First-principles data

| Formula | Symmetry | Case | lab value | Functional | Remark | Result |
|---|---|---|---|---|---|---|
| orthorhombic Pb2HfTiO6 | #38 | - | - | DFT (PBE) | - | volumetric mass density 8.791 g/cc; average nearest-neighbor distance ⟨d_NN⟩ 2.033 angstrom; a-axis lattice constant 8.006 angstrom; b 5.811 angstrom |
| orthorhombic TiVO4 | #65 | +2% biaxial strain in the (001) plane | - | DFT (PBE) | - | longest O–neighbour distance in the first coordination sphere 2.074 angstrom; perpendicular strain ε_⊥ along the (001) normal -1.068 % |
| fluorite ceria | - | at 16 GPa | CeO2 (Fm-3m) at ambient pressure: volume 13.18 Å³/atom (298 K, diffraction) | DFT (PBEsol) | - | atomic volume 12.3 Å3/atom |
| tetragonal Cu6TaNbS8 | #111 | - | - | DFT (PBEsol) | doubtful | electron effective mass m* 1.25 m0 |
| tetragonal Ba2ZrTiO6 | #123 | -1% uniaxial strain along [001] | - | DFT (PBEsol) | - | average lateral strain 0.233 % |
| rhombohedral CdHgSSe | #160 | -2% biaxial strain in the (0001) plane | - | SCAN | - | strain energy per atom 6.379 meV atom⁻¹; average in-plane stress (tensile positive) -1.983 GPa |
| Pt3SSe5 | P3m1 | +3% biaxial strain in the (0001) plane | - | rev-vdW-DF2 | - | atomic volume 20.4 Å3/atom |
| orthorhombic Ho3DyMn4P4 | #59 | - | - | DFT (PBE) | - | formation enthalpy -0.80 eV/atom |
| cubic PbTiO3 | Pm-3m | started as Pmmm | - | hybrid DFT (HSE06) | - | theoretical lowest direct band-gap energy E_dir 2.736 eV |
| trigonal NbPBr | #156 | on the lattice of NbAsBr | - | PBE+D3(BJ) | - | average nearest-neighbor distance ⟨d_NN⟩ 2.554 angstrom; average P-site bond length (3 nearest neighbors) 2.463 angstrom |
| trigonal Ga4TeSe3 | #156 | +1% uniaxial strain along [0001], other dimensions held | - | DFT (PBEsol) | - | hole effective mass m_h* harmonically averaged over directions 0.147 m0 |
| Ga2Al3As5 | I-4m2 | -0.8% biaxial strain in the (001) plane | - | GFN1-xTB (tight binding) | - | strain energy per atom 0.740 meV atom⁻¹; average in-plane stress (tensile positive) -0.660 GPa |